DFT results

LDA gives tetradymite-type Sb2SeTe2 (space group R-3m) (-1.5% uniaxial strain along [11-20]) (remark: without LO-TO splitting) a top zone-centre optical mode of 183 cm^-1. When unstrained Sb2SeTe2 (rhombohedral tetradymite-type, R-3m) is measured, the highest zone-centre phonon is 168 cm⁻¹ (300 K, polarised micro-Raman).

PBE predicts that C1 Pb1 Sn1 Ti1 (space group P3m1, trigonal) has a formation energy per atom of 0.80 eV atom⁻¹.

r2SCAN predicts that cubic YSn3 has a B0 of 63 GPa.

PBEsol predicts that a 2D slab of Nb1 S2 has a D(E) averaged from about 0.4 eV below to about 0.4 eV above EF of 0.490 states/eV per atom and a highest zone-center phonon frequency of the computed cell of 405.3 cm^-1.

PBEsol gives α-MoB2 (-2% isotropic strain within the (0001) plane) an a-axis length of 2.956 angstrom, a c-axis lattice parameter of 3.351 angstrom, a mass density of 7.697 g/cc, an average distance from each atom to its closest neighbor of 1.935 angstrom, a shortest bond length from B to its first coordination sphere of 1.707 angstrom and a distance from B to its farthest first-shell neighbor of 1.707 angstrom. In experiments on unstrained MoB2 (AlB2 type, P6/mmm), the density is 7.78 g/cm³ (X-ray density). In experiments on unstrained MoB2 (C32, P6/mmm), a = 3.04, c = 3.07 Å.

revPBE gives GaSb-I (+1.6% isotropic strain within the (110) plane) an average volume per atom of 31.4 Å^3/atom.

PBE predicts that rutile VO2 (space group P42/mnm) has a lowest Γ-point phonon frequency excluding acoustic modes (imaginary reported as negative) of -253.2 cm^-1.

PBE gives Cu1 Gd1 (space group Pm-3m, cubic) (pressurized to 4 GPa) an average volume per atom of 20.5 Å^3/atom. In experiments on Cu1 Gd1 (Pm-3m) at ambient pressure, the volume is 21.47 Å³/atom (diffraction).

rev-vdW-DF2 predicts that PbSnS2 (space group Cm) has a mass density of 6.346 g/cc, an average distance from each atom to its closest neighbor of 2.881 angstrom, an a-axis length of 13.81 angstrom, a b-axis lattice constant of 4.161 angstrom, a c-axis lattice parameter of 7.215 angstrom and a cell angle beta (conventional cell) of 100.0 deg. Experiment gives PbSnS2 (teallite, Pnma) a density of 6.4 g/cm³.

LDA predicts that Ge1 Si7 (space group R3m, rhombohedral) (+1% isotropic strain within the (0001) plane) has a theoretical band gap of 0.37 eV.

PBE gives ScInGaN3 (space group P-3m1) (on the lattice of ScInAlN3) (remark: doubtful) a total (electronic + ionic) dielectric constant of 41.7.

MACE-MPA-0 (machine-learned potential) predicts that Pb1 S5 Sn4 (space group I4/mmm, tetragonal) (-2% uniaxial deformation along [001]) has an elastic strain energy of 3.681 meV per atom and a uniaxial stress σ (positive in tension) of -2.379 GPa.